First-principles data

[DFT-r2SCAN] Hf2MnAl3 (space group P6_3/mmc, #194): logarithmic volume derivative of the magnetic moment = 0.89, K = 121 GPa
[DFT-r2SCAN] ZrRh5As (space group P4/mmm, #123): mean atoms-in-molecules (AIM) charge on Zr = 1.78 e, mean atoms-in-molecules (AIM) charge on Rh = -0.37 e, mean atoms-in-molecules (AIM) charge on As = 0.09 e
[DFT-r2SCAN] Cs2CuF6 (space group I4/mmm, #139): volume per atom = 19.8 Å^3/atom [experimental value: Cs2CuF6 (Fm-3m): volume 19.41 Å³/atom (diffraction)]
[DFT-r2SCAN] Y2AgIn (space group P4/mmm, #123): formation enthalpy = -0.48 eV atom⁻¹
[DFT-r2SCAN] Ba3Cu2Ga9 (space group Immm, #71): ε1 at 633 nm = -3.1, optical dielectric constant (imaginary part, 633 nm) = 30
[r2SCAN+U] Ra2NiF6 (space group I4/mmm, #139): formation enthalpy = -3.52 eV atom⁻¹
[r2SCAN+rVV10] NH4TlCl4 (space group I4_1/a, #88): elastic tensor component C16 = -3.6 GPa
[DFT-r2SCAN] YNiGe (space group Pnma, #62): σ_abs/V for a small spherical nanoparticle in water at λ = 400–700 nm = 15 μm²/μm³, σ_abs/V for a small spherical nanoparticle in water at λ = 700–1350 nm = 7.3 μm²/μm³
[r2SCAN+U] CrIrF6 (space group R-3): Curie point temperature = 15 K, TMF = 18 K, paramagnetic Curie–Weiss temperature = 18 K, magnon energy bandwidth = 4.8 meV, spin-wave stiffness = 20 meV Å², exchange stiffness constant Aex = 0.26 pJ/m
[DFT-r2SCAN] CaSbO2At (space group Cmcm, #63): hole effective mass along a = 0.33 m₀, hole effective mass along [001] = 0.50 m₀, hole effective mass along b = 48 m₀
[DFT-r2SCAN] β-gadolinium molybdate (space group P-42_1m, #113): maximum spin moment within an atomic sphere = 6.86 μB, average spin splitting in the highest 1 eV of occupied states = 0.004 eV, mean spin-splitting energy over the first 1 eV of the unoccupied bands = 0.003 eV
[DFT-r2SCAN] Ti3SiCN (space group P-3m1, #164): N(EF) = 0.26 per eV per atom
[DFT-r2SCAN] V3AsTe3 (space group P6_3/m, #176): formation enthalpy = -0.56 eV atom⁻¹
[DFT-r2SCAN] CuAgAu4Zn2 (space group R-3m, #166): optical reflectivity R at 450 nm = 47 %, optical reflectivity R at 550 nm = 80 %, optical reflectivity R at 633 nm = 93 %, optical reflectivity R at 650 nm = 94 %
[DFT-r2SCAN] Tm4RhIn (space group F-43m, #216): N(EF) = 0.39 per eV per atom
[DFT-r2SCAN] SrAu4Ga (space group Cmcm, #63): Fermi-level density of states g(EF) in the presence of SOC = 0.33 per eV per atom
[r2SCAN+U] MgNiCm2O6 (space group R-3, #148): calculated Eg^dir = 1.57 eV, calculated band gap with SOC = 0.80 eV
[DFT-r2SCAN] CaPd2O4 (space group I41/a): worst-axis resistivity scaling figure of merit ρ0 × λ = 32.5 ×10⁻¹⁶ Ω m², transport spin polarization = -15 %
[r2SCAN+rVV10] C14H8Se2 (space group P2_1/c, #14): hole effective mass along b = 2.0 m₀, valence-band hole effective mass at an angle of 8° to the reciprocal axis a* = 9.6 m₀, hole effective mass at 8° from the c axis = 24 m₀
[r2SCAN+rVV10] C10H13N3O7 (space group P2_1, #4): me* = 15.00 m₀
[DFT-r2SCAN] MoRhIr6 (space group P-6m2): CIELAB lightness L* = 84, CIE 1976 a* coordinate = 0.00, b* = 0.00, C* value in CIELAB color space = 0.00
[r2SCAN+rVV10] C14H16N2O2S (space group P-1, #2): calculated Eg = 2.98 eV
[DFT-r2SCAN] FeAu5 (space group C2/m, #12): average Bader volume of Fe = 11.2 Å3, average Bader volume of Au = 18.1 Å3
[r2SCAN+rVV10] PtSeO3 (space group C2/m, #12): electron effective mass along [010] = 0.71 m₀, electron effective mass along a direction 7° from [10−1] = 1.0 m₀, electron effective mass along a direction 6° from [101] = 5.2 m₀
[r2SCAN+rVV10] GaTeSe2 (space group P1, #1): barycentre of the filled part of the Te 5p band referenced to the valence band edge Ev = -2.71 eV, n(Se 4p) per atom summed over filled states = 4.4, barycentre of the filled part of the Se 4p band referenced to the valence band edge Ev = -2.57 eV
[r2SCAN+U] Ba2FeSnO6 (space group P4/mmm, #123): bulk modulus B = 153 GPa
[r2SCAN+rVV10] Ca4Rh2CuZn (space group P-6m2, #187) (remark: metallic, and in good metals electrons carry most of the heat): B/G = 2.72, longitudinal speed of sound = 3.55 km s⁻¹, sound velocity vT (shear mode) = 1.76 km s⁻¹, average sound velocity = 1.98 km s⁻¹, ΘD = 196 K, κph,min = 0.43 W/(m K)
[DFT-r2SCAN] Ba2Pt4InSb3 (space group P-4m2, #115): plasma frequency = 4.17 eV, RMS Fermi velocity = 5.41 ×10⁵ m/s, resistivity–mean free path product (ρλ) = 16.6 ×10⁻¹⁶ Ω m², ħω_p,min = 3.18 eV, Drude plasma energy (maximum over directions) = 4.58 eV, best-axis ρλ = 13.4 ×10⁻¹⁶ Ω m²
[DFT-r2SCAN] MgHfNiIr (space group F-43m, #216): unscreened intraband plasma energy = 5.49 eV, energy of the lowest-lying plasmon = 14.81 eV, LSPR quality factor −ε′/ε″ (λ = 633 nm) = 0.24, solar energy absorption of an opaque layer = 41 %, visible transmittance T_vis at a film thickness of 10 nm = 44 %, mean imaginary part of the interband dielectric function from 800 to 2500 nm = 35
[r2SCAN+rVV10] La6CN2 (space group C2/m) (remark: metallic, and in good metals electrons carry most of the heat): B/G = 3.23, longitudinal speed of sound = 3.17 km s⁻¹, sound velocity vT (shear mode) = 1.49 km s⁻¹, average sound velocity = 1.67 km s⁻¹, ΘD = 167 K, κph,min = 0.39 W/(m K)
[DFT-r2SCAN] LaRu2SbN (space group Cmcm, #63): volume per atom = 18.0 Å^3/atom
[DFT-r2SCAN] Ca4YIn5 (space group P4/mmm, #123): Ca 3d projected DOS at the Fermi level (states/eV per Ca atom) = 0.29, Y 4d projected DOS at the Fermi level (states/eV per Y atom) = 0.79, In 5s projected DOS at the Fermi level (states/eV per In atom) = 0.042, In 5p projected DOS at the Fermi level (states/eV per In atom) = 0.39